Task: estimate the optB86b-vdW result for MnFeCo2Ni4 [Pmm2] (+4.5% shear strain between [010] and [001]).
Answer: net moment 1.3 μB/atom

Task: estimate the DFT-PBEsol result for IrCoNiAl3 [P4mm].
Answer: net moment 0.1 μB/atom

Task: estimate the r²SCAN+rVV10 result for SrPbRu2O6 [Pmma] (Pmma order with 33% unlike pairs).
Answer: net moment 0.4 μB/atom

Q: What does DFT-PBEsol give for Fe6PtCu [P4/mmm]?
A: The net moment is 1.9 μB/atom.

Task: estimate the DFT (LDA) result for Ta2MnFe [P4/mmm].
Answer: net moment 0.2 μB/atom

Task: estimate the DFT-PBE result for GdCuPb [P63/mmc].
Answer: net moment 2.4 μB/atom

Q: What does DFT (LDA) give for AgP2VSe6 [C2]?
A: The net moment is 0.2 μB/atom.
In the lab, it shows a saturation moment per atom of 0.15 μB (isothermal magnetization).

Task: estimate the DFT-r2SCAN result for MgMn7O12 [R-3].
Answer: net moment 1.3 μB/atom

Q: What does DFT-r2SCAN give for galaxite (MnAl2O4) (-1.6% biaxial strain in the (001) plane)?
A: The net moment is 0.0 μB/atom.

Q: What does r²SCAN+D3(BJ) give for VHfZrNbO8 [I-4] (at 3 GPa)?
A: The net moment is 0.2 μB/atom.

Task: estimate the DFT-r2SCAN result for Mo3Ru6Co [P3m1] (-2.25% biaxial strain in the (0001) plane).
Answer: net moment 0.2 μB/atom

Q: What does revTPSS give for Fe3NiB2 [Fmm2] (-3% uniaxial strain along [001])?
A: The net moment is 1.0 μB/atom.

Q: What does WC give for NbCoAl2 [P4/mmm] (remark: doubtful)?
A: The net moment is 0.1 μB/atom.

Q: What does DFT-r2SCAN give for FePtPd2 [Fm-3m] (at 8 GPa)?
A: The net moment is 1.0 μB/atom.

Q: What does r²SCAN+rVV10 give for Fe2PtCo [Pmmm] (on the lattice of Fe2PtPd)?
A: The net moment is 2.1 μB/atom.

Q: What does DFT-PBEsol give for Ba2Fe4P3Br3 [Amm2] (-1.5% uniaxial strain along [100])?
A: The net moment is 0.8 μB/atom.

Task: estimate the WC result for an ultrathin sheet of VTe2 (remark: doubtful).
Answer: net moment 0.2 μB/atom

Q: What does PBE+U give for Li2AgVO3 [P42/mnm]?
A: The net moment is 0.2 μB/atom.

Q: What does DFT-PBEsol give for LaAs2FeO6 [R3m]?
A: The net moment is 0.5 μB/atom.

Task: estimate the DFT-r2SCAN result for BaFe2GeO6 [Cc].
Answer: net moment 0.0 μB/atom

Q: What does rev-vdW-DF2 give for VReS3Se [P3m1] (on the lattice of WReS3Se)?
A: The net moment is 0.2 μB/atom.

Task: estimate the DFT-PBEsol result for PdCo [P-3m1].
Answer: net moment 1.1 μB/atom
In experiments on PdCo (phase not stated), the saturation moment per atom is 1.16 μB.

Q: What does optB88-vdW give for MgY4ScFe2 [R-3m] (on the lattice of MgY4ScOs2)?
A: The net moment is 0.2 μB/atom.

Q: What does DFT-PBEsol give for FeCoAgPb [F-43m] (at 3 GPa)?
A: The net moment is 1.1 μB/atom.

Q: What does DFT-PBE give for VSSe [P-6m2]?
A: The net moment is 0.3 μB/atom.

Q: What does DFT-PBEsol give for Nb2TiVO8 [C2/m]?
A: The net moment is 0.2 μB/atom.

Q: What does DFT-r2SCAN give for MgCrO3 [Pm-3m]?
A: The net moment is 0.4 μB/atom.

Task: estimate the DFT-r2SCAN result for LiNiMo2O8 [C2/c].
Answer: net moment 0.2 μB/atom

Task: estimate the DFT-PBEsol result for an ultrathin sheet of RuFeBr6 (remark: doubtful).
Answer: net moment 0.5 μB/atom

Task: estimate the DFT-PBE result for Fe2Co2SbAs [F-43m].
Answer: net moment 1.3 μB/atom

Q: What does DFT-r2SCAN give for CrMnO4 [Cmmm] (at 5 GPa)?
A: The net moment is 0.2 μB/atom.
Measurements on Mn0.5Cr0.5O2 (alloy, orthorhombically distorted rutile, CaCl2 type, Pnnm) at ambient pressure find a saturation moment per atom of 0.107 μB.

Task: estimate the DFT-PBE result for Mg3Mn2In [Fd-3m].
Answer: net moment 1.1 μB/atom